First-principles data

formula; space group; case; functional; remark; computed energy band gap [eV]; experiment
BaCaTaNbO6; F-43m; +3% [001] uniaxial strain; r2SCAN+SOC; -; 0.0; -
Sr2AuO2I; R-3m; -; LAK; -; 2.9; -
Ag3PS4; I-42m; -3% (001) biaxial strain, out-of-plane dimension fixed; PBEsol+D3; -; 1.3; unstrained Ag3PS4 (Pmn21): band gap 2.43 eV (powder, diffuse reflectance)
In3GaN4; R-3m; -; DFT (PBEsol); -; 0.3; -
AgAlO2; Pna2_1; +1% [010] uniaxial strain; DFT (PBEsol); -; 0.7; unstrained AgAlO2 (orthorhombic β, Pna21): band gap 2.95 eV
La2Nb2SiO9; C2/m; -; GW (G0W0 from r2SCAN); -; 1.6; -
Na2O; R-3m; -; HSE06 hybrid DFT; -; 2.2; -
Ag3PSe4; Pmn2_1; -; HSE06 hybrid DFT; doubtful: this method may have relaxed the cell to another structure than the given one; 1.4; -
C12H36Cl12O6S6Tc3; P-1; -; DD-RSH-CAM; -; 5.7; -
Ba2GaO3Br; P4/nmm; external pressure of 6 GPa; DFT (PBEsol); -; 2.1; -
Nb2CSe2; P-3m1; -; rVV10; -; 0.0; -
In2SeS; P-6m2; +2% biaxial strain in the (0001) plane, other dimensions held; GW (G0W0 from PBE); -; 0.9; -
Fe3Ir4Si; I4/mmm; -; HISS; -; 0.0; -
PdGe; P6_3/mmc; -; r2SCAN meta-GGA; -; 0.0; -
Ba4Ti3O10; I4/mmm; -; HSE06 hybrid DFT; -; 3.2; -
MgZn4Se2Te3; R3m; +1% [11-20] uniaxial strain; SG4; -; 0.6; -